DFT results

## RuSi2 in Fm-3m, in the unit cell of NiSi2
SevenNet-0 (machine-learned potential) results
remark: without LO-TO splitting
maximum zone-center phonon frequency (no LO-TO splitting): 304 cm^-1

## GeSiN2O in Cc, +3% (010) biaxial strain, out-of-plane dimension fixed
PBEsol results
remark: doubtful
strain energy: 20.09 meV per atom

## Hg2GaAlO4 in P-3m1
MACE-MPA-0 (machine-learned potential) results
lowest zone-center optical phonon frequency (negative if imaginary): -93.43 cm^-1

## ZrPdGeSi in Pm
PBEsol results
mean atomic volume: 16.7 A^3/atom

## InSe, sheet, -0.5% biaxial strain in its plane
HSE06 results
theoretical minimum vertical band gap: 2.378 eV

## BaMn2F7 in C2/c
PBE+U results
maximum local spin moment: 4.320 μB

## Ta2MoO8 in Cmmm
PET-OMAD-S (machine-learned potential) results
mean atomic volume: 13.7 A^3/atom

## Sn3Ge5 in Pm, at 0.5 GPa
r2SCAN results
theoretical energy band gap: 0.00 eV

## Ag2NiSn in Pmn2_1, -0.8% (010) biaxial strain
PBEsol results
mean atomic volume: 16.1 A^3/atom

## anti-CdCl2-type cesium monoxide, at 2 GPa
r2SCAN results
mean atomic volume: 30.2 A^3/atom
experiment: Cs2O (R-3m) at ambient pressure: volume 33.10 Å³/atom (diffraction)

## YSc2N3 in P-3m1
PBEsol0 results
remark: doubtful: the step to a band edge, which was taken from another method's bands, may not hold here
theoretical minimum vertical band gap: 2.440 eV

## Sr3HfTiO7 in I4mm, -1.5% uniaxial deformation along [001]
MACE-MPA-0 (machine-learned potential) results
strain energy: 2.152 meV per atom
uniaxial stress (tension positive): -3.291 GPa

## MgSiCSe in R3m
PBEsol+D3(BJ) results
theoretical minimum vertical band gap: 0.280 eV

## LiVAsO5 in Pnma, +0.75% uniaxial deformation along [100]
PBE results
net spin moment: 0.12 Bohr magnetons per atom

## KO3Cl in Pnma
PBEsol results
remark: without LO-TO splitting
maximum zone-center phonon frequency (no LO-TO splitting): 959 cm^-1
experiment: KO3Cl (P21/m): highest zone-centre phonon 982 cm⁻¹ (Raman)

## 6H-zinc(II) selenide, +3% uniaxial deformation along [1-100]
HSE06+D3(BJ) results
theoretical minimum vertical band gap: 2.402 eV
experiment: unstrained ZnSe (F-43m): band gap 2.6 eV (0 K)

## W3MoO12 in Pmm2, -4.5% (001) biaxial strain, out-of-plane dimension fixed
PBE results
theoretical energy band gap: 0.29 eV

## CaNi4O8 in R-3m, -1.2% biaxial strain in the (0001) plane
PBE results
theoretical energy band gap: 0.00 eV

## Sc3InAl2N6 in C2, -3% uniaxial deformation along [001]
WC results
theoretical minimum vertical band gap: 1.616 eV

## Pb3CdSSe3 in R3m, -1% (0001) biaxial strain
PBEsol results
strain component in the direction normal to (0001): 1.123 %

## LiIO3 (lithium iodate) in P6_3, -2% (0001) biaxial strain
HSE06@PBE results
theoretical energy band gap: 4.69 eV
experiment: unstrained LiIO3 (P63): band gap 4.43 eV (experimental indirect gap at room temperature)

## Gd2RuMnO6 in Fm-3m, in the unit cell of La2RuMnO6
LDA results
maximum local spin moment: 6.767 μB

## MnCoAs in P4/nmm, +1% (001) biaxial strain
PBEsol results
mean atomic volume: 12.8 A^3/atom

## K2TaNbO6 in Fm-3m
r2SCAN results
mean atomic volume: 12.9 A^3/atom

## W4Mo in Fmmm, -1.5% biaxial strain in the (100) plane, other dimensions held
EAM (force field) results
strain energy: 16.33 meV per atom
average in-plane stress (tensile positive): -11.32 GPa

## MgCuO2 in R-3m
PBEsol results
net spin moment: 0.00 Bohr magnetons per atom

## Sr3ZrHf2O9 in P4/mmm
r2SCAN+rVV10 results
theoretical energy band gap: 4.04 eV

## HfSiC2 in P3m1, -1% uniaxial deformation along [0001]
HSE06@PBE results
theoretical energy band gap: 2.06 eV

## TlAlF4 (thallium tetrafluoroaluminate) in I4/mcm
HSE06 results
theoretical minimum vertical band gap: 5.495 eV

## Nb2TiVSi4 in Pmm2, -1.2% uniaxial deformation along [100]
PBEsol results
unit cell dimension a: 3.230 Å
unit cell dimension b: 7.854 Å
cell length c: 4.622 Å
density: 5.622 g cm⁻³
average nearest-neighbor distance ⟨dNN⟩: 2.563 Å
smallest first-neighbour distance of vanadium: 2.514 Å

## Sb2Se2Te, freestanding sheet, +2.25% in-plane uniaxial strain perpendicular to the shortest lattice vector, other dimensions fixed
r2SCAN results
ionization potential: 5.70 eV

## In5P3As2 in R3m
PBEsol+D3(BJ) results
mean atomic volume: 26.2 A^3/atom